formula & space group & theory & remark & result & experimental value \\
\hline
BaY2CuO5 & Pnma & RPBE & of the electrons alone, at long wavelengths & refractive index 2.45; birefringence 0.434 & - \\
orthorhombic lanthanum ferrite & Pnma & revPBE+D3 & - & spin moment of Fe 3.57 μB & ordered moment = 3.77 μB (powder, for Fe, time-of-flight neutron diffraction) \\
HfAu$_{2}$ & I4/mmm & BEEF-vdW & - & formation energy -0.48 eV per atom & - \\
klockmannite copper(II) selenide & - & PBEsol & - & formation energy -0.10 eV per atom & formation enthalpy = -39.6 kJ/mol (at 298 K, by calorimetry) \\